β-VTeO<sub>4</sub> by DFT-HSE06 -> theoretical bandgap 3.5 eV
AgCuZnSiTe<sub>4</sub> (I-4) by DD-RSH-CAM with spin-orbit coupling -> theoretical bandgap 1.6 eV
Cu<sub>4</sub>HfSe<sub>4</sub> (P-43m) by DFT-HSE06 -> theoretical bandgap 2.5 eV
Ag<sub>2</sub>ZnSiTe<sub>4</sub> (I-4) by DD-RSH-CAM with spin-orbit coupling -> theoretical bandgap 1.6 eV
ZnSb2O4 (P42/mbc) by DFT-HSE06 -> theoretical bandgap 3.7 eV
MgZn<sub>4</sub>Te<sub>5</sub> (I-4) by DD-r2SCANH with spin-orbit coupling -> theoretical bandgap 2.5 eV
Ag<sub>2</sub>HgGeTeS<sub>3</sub> (Cm) by r2SCAN+rVV10 -> theoretical bandgap 0.2 eV
CrNbO<sub>4</sub> (chromium niobate) (C2/m) by DFT-HSE06 -> theoretical bandgap 3.9 eV [observed: CrNbO4 (alloy, P42/mnm): band gap = 2.39 eV (UV-vis diffuse reflectance)]